Calculated properties

| crystal | space group | system | method | remark | result | measured |
|---|---|---|---|---|---|---|
| GaGeK | P6₃/mmc | - | WC | - | calculated smallest direct gap 0.152 eV | - |
| CuO₇P₂Zn | P1 | - | HISS | - | net magnetic moment 0.09 μB/atom | - |
| S₆SnTiZr | P3m1 | -2% uniaxial strain along [11-20] | PET-OMAD-S+D3(BJ) (machine-learned potential) | - | volume 19.3 Å³/atom | - |
| NbSe₅V | Pnma | - | GGA-PBEsol | without LO-TO splitting | highest zone-center phonon frequency 381 cm-1 | - |
| C₂GeSi₅ | Pmm2 | +2.4% uniaxial strain along [100] | GFN1-xTB (tight binding) | - | energy relative to the unstrained cell 5.465 meV/atom; uniaxial stress, positive in tension 4.476 GPa | - |
| Cu₃In₂O₆Rh | C2/m | - | DFT-LDA | - | mean electron effective mass 0.61 m_e | - |
| La6Sc2SO | Fm-3m | - | GGA-PBEsol | - | transverse speed of sound in a polycrystal 2.230 km/s; elastic Debye temperature 241.0 K | - |
| YScO4 | Cm | at 3 GPa | r²SCAN | - | calculated band gap 4.15 eV | - |
| Pd2AgZn | P4/mmm | - | HSE | - | elastic constant C13 120.6 GPa; elastic constant C33 147.6 GPa; elastic constant C44 75.88 GPa; Poisson's ratio (Hill average) 0.346; longitudinal speed of sound in a polycrystal 4.238 km/s; transverse speed of sound in a polycrystal 2.056 km/s | - |
| NaMgTlF4 | I4mm | - | r²SCAN | without LO-TO splitting | highest zone-center phonon frequency 521 cm-1 | - |
| corderoite (Hg3S2Cl2) | I213 | - | GGA-PBEsol | - | volume 25.6 Å³/atom | volume 25.52 Å³/atom (diffraction) |
| LiO (lithium peroxide) | P4₂/mnm | -2% biaxial strain in the (001) plane | GGA-PBEsol | - | volume 9.4 Å³/atom | unstrained LiO (P63/mmc): volume 8.47 Å³/atom (diffraction) |